Computed values

| compound | space group | system | functional | atomic volume [Å³ per atom] | experiment |
|---|---|---|---|---|---|
| Eu3SnZnTe5 | R3m, rhombohedral | 0.5 GPa | r²SCAN | 32.0 | - |
| Sc4Co2Sn5 | C2/m | - | r²SCAN | 20.8 | - |
| Pb3CdSe4 | I4/mmm, tetragonal | I4mm atomic arrangement | PET-OMat-S (machine-learned potential) | 28.6 | - |
| TiS3 | P21/m, monoclinic | - | SCAN+rVV10 | 18.5 | volume 18.12 Å³/atom (293 K, diffraction) |